We ran rSCAN on Ge$_4$Sb$_2$BrI (Cm) and found that its calculated energy band gap is 0.0 eV.
When HfSiC$_2$ (R3m) is calculated with DFT (PBEsol), the calculated minimum direct band gap is 1.196 eV.
When CaMnSSe (R3m) is calculated with DFT-LDA (remark: not the ground state), the maximum local spin moment is 4.245 μ_B.
We ran HSE06 hybrid DFT on Hg$_3$SnS$_2$Te$_2$ (P4/mmm) (in the Pb$_3$SnS$_2$Te$_2$ lattice) and found that its calculated energy band gap is 0.0 eV.
When hafnium(III) nitride (HfN) (P6$_3$/mmc) (uniaxial strain ε = +2.4% along [0001]) is calculated with DFT (PBEsol), the volume is 11 Å3/atom. Experiment gives unstrained HfN (Fm-3m) a volume of 11.53 Å³/atom (diffraction).
We ran DFT (PBE) on Sr$_2$ZrRuO$_6$ (strontium zirconium ruthenium oxide) (P4/mbm) and found that its N(E) within ~0.4 eV of E$_F$ is 0.367 states/eV per atom.
We ran rev-vdW-DF2 on AlGaN$_2$ (aluminum gallium nitride) (C2/m) and found that its density is 3.343 g/cm3, its nearest-neighbor distance averaged over all atoms is 1.815 Å, its cell length a is 15.30 Å, its length of lattice vector b is 3.151 Å, its lattice parameter c is 5.507 Å and its cell angle beta (conventional cell) is 111.0 deg.
We ran PET-MAD-S 1.6 (machine-learned potential) on CoAlO$_3$ (cobalt aluminum oxide) (R$\bar{3}$) and found that its volume is 9 Å3/atom.